Calculations on a (101) slab of chromium cobalt boride (Cr2CoB2) in P4/mbm (9.1 Å film) with HSE06 yield a near-Fermi-level density of states (DOS, window half-width ≈ 0.2 eV) of 0.179 states/eV per atom, a near-EF spin polarization of 13.59 % and a maximum spin magnetic moment on a single atom of 3.363 μ_B.
Calculations on a (100) slab of Ta3Mo intermetallic in Pmma (11.5 Å film) with r2SCAN yield a near-Fermi-level density of states (DOS, window half-width ≈ 0.2 eV) of 1.042 states/eV per atom.
Calculations on NiCuAl2 intermetallic in P4/mmm with r2SCAN yield a near-Fermi-level density of states (DOS, window half-width ≈ 0.2 eV) of 0.225 states/eV per atom and an average vF of 9.313 10⁵ m/s.
Calculations on the (010) surface of CuGeSiP3 in Cm (7.5 Å film) with PBEsol yield a near-Fermi-level density of states (DOS, window half-width ≈ 0.2 eV) of 0.249 states/eV per atom.
With r2SCAN+D3(BJ)-ATM, we obtain for a 2D form of lithium ruthenium bromide (Li2RuBr6) in P-31m (2 layers) (remark: doubtful: the run may have ended in a false, metastable or unconverged electronic or spin state) a near-Fermi-level density of states (DOS, window half-width ≈ 0.2 eV) of 0.487 states/eV per atom.
Calculations on PtAuAg2 in C2/m with HSE06 yield a near-Fermi-level density of states (DOS, window half-width ≈ 0.2 eV) of 0.286 states/eV per atom and an average vF of 10.57 10⁵ m/s.
With PBEsol, we obtain for a (010) slab of Sc2MnFeCGe2 in Cm (3.7 Å film) a near-Fermi-level density of states (DOS, window half-width ≈ 0.2 eV) of 0.698 states/eV per atom, a near-EF spin polarization of -5.42 % and a maximum spin magnetic moment on a single atom of 1.554 μ_B.
With BEEF-vdW, we obtain for a (100) slab of MgPt5Pd2 intermetallic in I4/mmm (3.9 Å film) (remark: doubtful) a near-Fermi-level density of states (DOS, window half-width ≈ 0.2 eV) of 1.290 states/eV per atom.
With MS1, we obtain for a (100) slab of AuAg2In intermetallic in I-4m2 (6.3 Å film) a near-Fermi-level density of states (DOS, window half-width ≈ 0.2 eV) of 0.320 states/eV per atom.
Calculations on the (001) surface of Cu4MnTe4 in I-42m (11.8 Å film) with BEEF-vdW yield a near-Fermi-level density of states (DOS, window half-width ≈ 0.2 eV) of 0.465 states/eV per atom, a near-EF spin polarization of 41.99 % and a maximum spin magnetic moment on a single atom of 3.569 μ_B.
With BEEF-vdW, we obtain for a (11-20) slab of BaMg2Ag4Zn intermetallic in R-3m (11.5 Å film) a near-Fermi-level density of states (DOS, window half-width ≈ 0.2 eV) of 0.501 states/eV per atom.
With MS-PBEl, we obtain for a 2D form of Mo2ReS5Te in Cm (1 layer) a near-Fermi-level density of states (DOS, window half-width ≈ 0.2 eV) of 0.436 states/eV per atom.
Calculations on the (110) surface of NbPd in P4/mmm (5.9 Å film) with TASK yield a near-Fermi-level density of states (DOS, window half-width ≈ 0.2 eV) of 0.746 states/eV per atom.
Calculations on CsVSe2 in C2/c with PBEsol yield a near-Fermi-level density of states (DOS, window half-width ≈ 0.2 eV) of 0.578 states/eV per atom, a near-EF spin polarization of -50.87 % and a maximum spin magnetic moment on a single atom of 0.383 μ_B.
Calculations on a (10-10) slab of Mg6MnGa2 intermetallic (about 14 Å thick (on the ordered crystal's own axes), with Al for the outermost Ga) with HSE12s yield a near-Fermi-level density of states (DOS, window half-width ≈ 0.2 eV) of 0.396 states/eV per atom, a near-EF spin polarization of 0.36 % and a maximum spin magnetic moment on a single atom of 4.544 μ_B.
Calculations on the (110) surface of Ni2CuAl3 in P4/mmm (4.1 Å film) with r2SCAN (remark: doubtful) yield a near-Fermi-level density of states (DOS, window half-width ≈ 0.2 eV) of 0.518 states/eV per atom.
Calculations on a (001) slab of Nb5Ru6Pt intermetallic in Immm (19.0 Å film) with r2SCAN+SOC yield a near-Fermi-level density of states (DOS, window half-width ≈ 0.2 eV) of 0.628 states/eV per atom.
With r2SCAN, we obtain for a (001) slab of LaSn intermetallic in Cmcm (13.2 Å film) a near-Fermi-level density of states (DOS, window half-width ≈ 0.2 eV) of 0.691 states/eV per atom.
Calculations on a (010) slab of NiCuAl intermetallic in Cmcm (17.6 Å film) with N12 yield a near-Fermi-level density of states (DOS, window half-width ≈ 0.2 eV) of 0.413 states/eV per atom.
Calculations on a (001) slab of hafnium cobalt germanide (Hf3CoGe2) in Pnma (5.1 Å film) with r2SCAN+rVV10 yield a near-Fermi-level density of states (DOS, window half-width ≈ 0.2 eV) of 0.788 states/eV per atom.
With PBEsol, we obtain for TiSe in P-6m2 a near-Fermi-level density of states (DOS, window half-width ≈ 0.2 eV) of 0.209 states/eV per atom and an average vF of 2.152 10⁵ m/s.
Calculations on the (101) surface of VCo4Al5 in P4/mmm (11.0 Å film) with PBEsol yield a near-Fermi-level density of states (DOS, window half-width ≈ 0.2 eV) of 0.696 states/eV per atom, a near-EF spin polarization of -18.69 % and a maximum spin magnetic moment on a single atom of 1.394 μ_B.
Calculations on AuCu3-type UPb3 in Pm-3m with HISS (remark: not the ground state) yield a near-Fermi-level density of states (DOS, window half-width ≈ 0.2 eV) of 0.463 states/eV per atom, a near-EF spin polarization of 0.42 % and a maximum spin magnetic moment on a single atom of 2.787 μ_B. In the lab, it shows an ordered moment of 1.7 μB (polycrystal, for U, 4.2 K, powder neutron diffraction).
Calculations on SrRh2Zn intermetallic in R-3m with r2SCAN yield a near-Fermi-level density of states (DOS, window half-width ≈ 0.2 eV) of 0.682 states/eV per atom and an average vF of 2.484 10⁵ m/s.
With HSE06, we obtain for a (010) slab of Sr2ZnAl3 intermetallic in Cm (7.0 Å film) a near-Fermi-level density of states (DOS, window half-width ≈ 0.2 eV) of 0.550 states/eV per atom.
With r2SCAN, we obtain for a (110) slab of Ag9Cu intermetallic in C2/m (11.2 Å film) a near-Fermi-level density of states (DOS, window half-width ≈ 0.2 eV) of 0.293 states/eV per atom.
Calculations on a (10-10) slab of titanium copper silicide (Ti2Cu3Si) in P6_3/mmc (8.4 Å film) with r2SCAN yield a near-Fermi-level density of states (DOS, window half-width ≈ 0.2 eV) of 0.499 states/eV per atom, a near-EF spin polarization of 16.58 % and a maximum spin magnetic moment on a single atom of 1.171 μ_B.
Calculations on the (11-20) surface of PtFeO2 in R-3m (8.3 Å film) with r2SCAN (remark: doubtful) yield a near-Fermi-level density of states (DOS, window half-width ≈ 0.2 eV) of 0.498 states/eV per atom.
Calculations on a (110) slab of Pd2GeSi in P4mm (4.8 Å film) with r2SCAN+rVV10 yield a near-Fermi-level density of states (DOS, window half-width ≈ 0.2 eV) of 0.159 states/eV per atom.
Calculations on a (100) slab of nickel tin telluride (Ni6SnTe2) in I4mm (5.6 Å film) with optB88-vdW yield a near-Fermi-level density of states (DOS, window half-width ≈ 0.2 eV) of 0.865 states/eV per atom.
With MS-B86bl, we obtain for vanadium tungsten nitride (V3W3N4) in P4mm a near-Fermi-level density of states (DOS, window half-width ≈ 0.2 eV) of 0.440 states/eV per atom.
With WC, we obtain for a (111) slab of Rh3Sn intermetallic in Pm-3m (9.0 Å film) a near-Fermi-level density of states (DOS, window half-width ≈ 0.2 eV) of 1.131 states/eV per atom.